Computed values

Within PBE, orthorhombic sodium hydroxide (+3.6% shear, axes [100] and [010]) (remark: doubtful) is found to have a harmonic mean of the directional hole effective masses of 1.435 m₀.

Within PBEsol, CoPd<sub>3</sub>SiGe<sub>3</sub> (space group Pm) is found to have an E<sub>form</sub> of -0.5 eV atom⁻¹.

PbSnO<sub>2</sub>Se (space group P4/mmm) was studied in SevenNet-l3i5 (machine-learned potential), where its frequency of the lowest Γ-point optical mode (negative values denote imaginary frequencies) equals -157.1 cm^-1.

B2 TiPt was studied in AM05, where its E<sub>form</sub> equals -0.8 eV atom⁻¹.

hexagonal potassium antimonide was studied in PBEsol, where its polycrystalline shear modulus in the Voigt-Reuss-Hill approximation equals 6.81 GPa, its Hill-averaged Young's modulus equals 17.39 GPa, its C11 equals 24.77 GPa, its C12 equals 11.50 GPa and its C13 equals 3.89 GPa.

NaCl-type lanthanum monosulfide was studied in MS2, where its C44 equals 23.02 GPa, its Poisson's ratio from the Hill-averaged bulk and shear moduli equals 0.291, its longitudinal wave velocity of the polycrystalline aggregate equals 5.027 km/s, its transverse sound velocity v<sub>t</sub> of the polycrystalline aggregate equals 2.729 km/s and its θ<sub>D</sub> from the mean sound velocity equals 309.4 K. Experiment gives it a Debye temperature of 276 K (NaCl type, calorimetric, from specific heat at helium temperatures).

MoReS<sub>2</sub>Se<sub>2</sub> (space group P-6m2) (biaxial ε<sub>∥</sub> = +1.5%, (0001) plane) was studied in rev-vdW-DF2, where its electronic density of states near the Fermi level (within about 0.2 eV) equals 0.499 states/eV per atom, its elastic strain energy equals 4.229 meV/atom and its mean in-plane stress σ<sub>∥</sub> (positive = tensile) equals 2.261 GPa.

Within HSE06@PBE, NaAgLi<sub>2</sub>H<sub>8</sub>N<sub>4</sub> (space group C2) (+1.2% uniaxial deformation along [001]) is found to have a calculated smallest direct gap of 4.112 eV.

Within r2SCAN, MoSb (molybdenum antimonide) (space group P-6m2) is found to have a calculated bandgap of 0.0 eV.

MnReS4 (space group P-1) (-0.75% uniaxial strain along [001]) was studied in PBE+D3(BJ), where its elastic strain energy equals 0.714 meV/atom and its axial stress under uniaxial loading (tensile positive) equals -1.635 GPa.

InGa<sub>2</sub>AlP<sub>4</sub> (indium gallium aluminum phosphide) (space group P-4m2) was studied in PBEsol, where its frequency of the lowest Γ-point optical mode (negative values denote imaginary frequencies) equals 68.14 cm^-1, its mean high-frequency relative permittivity equals 10.23 and its mean long-wavelength refractive index equals 3.198.

Within BLYP, SrAlGe (strontium aluminum germanide) (space group P-6m2) is found to have a calculated bandgap of 0.0 eV. In the lab, it shows a band gap of 0 eV (a metal, no gap).

w-boron nitride (+1% uniaxial deformation along [11-20]) was studied in PBE, where its calculated bandgap equals 5.2 eV. As measured, unstrained BN (hexagonal, P63/mmc) has a band gap of 5.97 eV (bulk).

Within PBEsol, α-sodium aluminate (-0.5% uniaxial deformation along [1-100]) is found to have a mean atomic volume of 9 Å³/atom.

cubic double perovskite ScPb<sub>2</sub>SbO<sub>6</sub> was studied in LDA, where its E<sub>form</sub> equals -2.2 eV atom⁻¹.

TaWO<sub>4</sub> (tantalum tungsten oxide) (space group P-6m2) was studied in r2SCAN+SOC, where its calculated bandgap equals 0.0 eV.